Computed values

crystal & symmetry & case & method & remark & result & observed \\
\hline
ZnSiP2 & R3m & P-site Se (Se_P) (next to 1 Si and 3 Zn), 1 out of 14 & PBE & doubtful: it includes the strain energy of another functional's geometry & substitutional energy -0.32 eV & - \\
gallium aluminum oxide (GaAlO3) & R-3 & (11-20) face, 4.9 Å thick film & PBE & - & surface energy 1.49 J/m^2 & - \\
WMoTeSSe2 & Pm & - & r²SCAN+D3(BJ) & - & calculated density 7.842 g/cm3; mean nearest-neighbour distance 2.498 angstrom; cell parameter a 5.745 angstrom; cell parameter along the b axis 3.321 angstrom; c-axis length 13.26 angstrom; interaxial angle β in the conventional cell 91.26 deg & - \\
(010)-oriented marcasite-type CuSe2 surface & - & 15.3 Å thick film & r2SCAN & - & work function Φ 5.17 eV & - \\
W2CuAl5 intermetallic & Cmmm & ε_biaxial = +1.6%, strain plane (110) & BLYP & - & electronic density of states near the Fermi level (within about 0.4 eV) 0.178 states/eV per atom & - \\
hafnium titanium nitride (HfTi2N3) & R32 & - & MS2 & - & net spin moment 0.24 Bohr magnetons per atom & - \\
hafnium germanide (Hf2Ge) & I4/mcm & neutral Ge interstitial (Ge_i), Hf-rich limit, 24-atom supercell & PBEsol & - & E_f 6.05 eV & - \\
tantalum oxide (Ta2O5) & Pmmn & (100) face, 7.7 Å thick film & HSE06@PBE & - & calculated direct band gap 5.195 eV & bulk Ta2O5 (Amm2): band gap 4.0 eV (powder, diffuse reflectance) \\